Computed values

ThFe2 (Fd-3m, #227), at 3 GPa by PBEsol → volume 15 Å³ per atom [experiment: ThFe2 (I4/mmm) at ambient pressure: volume 26.69 Å³/atom (diffraction)]
spinel ZnSc2O4 by PBEsol → density 4.407 g/cm³, mean distance to the nearest neighbour 2.043 Å, lattice constant a 8.711 Å, mean distance from the Sc site to its 6 nearest neighbours 2.104 Å
ordered Mg0.5Zn0.5O (C2, #5) by SevenNet-l3i5 (machine-learned potential) → volume 12 Å³ per atom
MoSe2 (Pa-3, #205) by PBEsol (remark: doubtful) → largest spin moment on one atom 1.391 μB
Mn2AsPSe6, two-dimensional crystal, on the lattice of Mn2AsPS6 by PBEsol (remark: doubtful: a control may not isolate what it is meant to, or may not be quite as described) → density of states within about 0.2 eV of the Fermi level 0.563 states/eV per atom, spin polarisation near the Fermi level -73.66 %, largest spin moment on one atom 2.182 μB
FeB-type TiSi (Pnma), at 2 GPa by PBE → volume 15 Å³ per atom
GeSb2S4 (R3m), at 6 GPa by r2SCAN+rVV10 (remark: without LO-TO splitting) → highest zone-center phonon frequency 322 cm⁻¹
ordered Hg0.25Zn0.75Te (P3m1, #156), +1.5% biaxial strain in the (11-20) plane by PBEsol → volume 30 Å³ per atom
MgCdAs2O7 (C2, #5), on the lattice of MgZnAs2O7 by PBEsol → mean distance to the nearest neighbour 1.764 Å, mean distance from the Cd site to its 6 nearest neighbours 2.208 Å
Hf5VC4 (P-3m1, #164) by PET-OMat-S (machine-learned potential) → lowest optical phonon at the zone centre (negative if imaginary) -31.62 cm⁻¹
ordered Ga0.5Al0.5N (P3m1, #156) by PET-OMat-S (machine-learned potential) → formation energy -1.0 eV per atom
CuBr2 (P-3m1) by r2SCAN+rVV10 → net magnetic moment 0.3 μB per atom
ordered Ga0.5Al0.5Sb (P3m1, #156), +1.5% uniaxial strain along [1-100], other dimensions held by PET-OMat-S+D3(BJ) (machine-learned potential) (remark: without LO-TO splitting) → highest zone-center phonon frequency 314 cm⁻¹
BaAl2HfO6 (I-42m, #121) by r²SCAN → formation energy -3.2 eV per atom
tetragonal AgO by PET-OMat-S (machine-learned potential) → volume 14 Å³ per atom [experiment: volume 13.31 Å³/atom (diffraction)]
coccinite (HgI2) by r2SCAN+D3(BJ) → bulk modulus 14 GPa [experiment: bulk modulus 14.83 GPa (tetragonal, 293 K, isothermal, Hill average from single-crystal constants, ultrasonic pulse)]
LuYOsMg (F-43m, #216) by PET-MAD-S 1.6 (machine-learned potential) → formation energy -0.2 eV per atom
Sn3Ge3N8 (Pm), +3% biaxial strain in the (001) plane by PET-MAD-S 1.6 (machine-learned potential) → volume 15 Å³ per atom
ordered GaP0.5As0.25Sb0.25 (Cm, #8) by PBE → mean distance from the Ga site to its 4 nearest neighbours 2.489 Å
Zn6SeTe5 (P3m1, #156), +2% uniaxial strain along [1-100], other dimensions held by PET-OMAD-S+D3(BJ) (machine-learned potential) → energy relative to the unstrained cell 2.864 meV/atom, uniaxial stress, positive in tension 1.714 GPa
ordered CrICl0.5Br1.5, two-dimensional crystal, -0.5% biaxial strain in its plane by SCAN → largest spin moment on one atom 3.017 μB
KBiTe2 (R-3m, #166) by MACE-MPA-0 (machine-learned potential) → lowest optical phonon at the zone centre (negative if imaginary) 63.71 cm⁻¹
CoAg2Cu (R3m, #160) by PET-OMat-S (machine-learned potential) → bulk modulus 116 GPa
GaSe, two-dimensional crystal by PBE (remark: doubtful) → hole mass (harmonic mean over directions) 2.551 m_e